At the PBE level, AlGaInScO₆ (space group Cm) (remark: doubtful: it includes the strain energy of another functional's geometry) shows a ΔH_mix relative to ScGa₂AlO₆ (Cm) and ScIn₂AlO₆ (Cm) of 40.82 meV/atom. According to PBE+D3(BJ), a neutral W vacancy (site 1 of 4) in WSTe (space group P3m1) (36-atom cell) has an average outward relaxation of the first-neighbor shell around the defect of -0.089 angstrom and a largest atomic shift in the host crystal of 0.111 angstrom. At the AM05 level, the 2H-AlP(101̄0) surface (slab thickness = 16.7 Å) shows an electron affinity χ of 3.71 eV. At the r2SCAN level, AlIn2GaP4 (space group P-42m) shows an average volume per atom of 22.9 Å³/atom. According to PBE0@PBE, a freestanding sheet of BN (space group P6̄m2) (2L) has a calculated direct gap E_g,dir of 6.684 eV. In experiments on BN (hexagonal (layered), P63/mmc), the smallest direct gap is 6.42 eV (film, 300 K, photocurrent excitation spectroscopy). According to PET-OMAD-S (machine-learned potential), a neutral vacant Ru site (next to 8 Al, 1 Cu and 5 Ru) in Al₂CuRu (space group Amm2) (24-atom supercell, referenced to the pure elements) has a defect formation energy of 1.86 eV. At the LDA level, the (101) surface of LaRu2P2 (space group I4/mmm) (11.3 Å film) (remark: doubtful: it includes the strain energy of another functional's geometry) shows a surface energy γ of 1.86 J/m^2. At the PBEsol level, MnCoSb4 (space group P2/m) shows a cell parameter a of 5.688 angstrom, a b-axis lattice constant of 3.293 angstrom, a c-axis lattice parameter of 6.469 angstrom, a density ρ of 8.234 g/cm^3, a mean NN distance of 2.536 angstrom and an interaxial angle β in the conventional cell of 90.05 degrees. At the PBE level, a neutral vacant Cu site in Al₄CuMn (space group I422) (24-atom supercell, referenced to the pure elements) shows a defect formation energy of 0.86 eV. According to WC, Zr2Hf2C3N (space group I4/mmm) has a DOS within ~0.4 eV of E_F of 0.192 states/eV per atom. According to r2SCAN, a Sb-for-Se substitution in pyrite-type RhSe₂ (12.5% Sb substitution) has a DOS within ~0.4 eV of E_F of 0.570 states/eV per atom. According to PBEsol, Sr4Ca4SnGe3 (space group Pm) has a density ρ of 3.803 g/cm^3, a mean NN distance of 3.130 angstrom, a cell parameter a of 8.108 angstrom, a b-axis lattice constant of 4.975 angstrom, a c-axis lattice parameter of 9.173 angstrom and an interaxial angle β in the conventional cell of 90.67 degrees.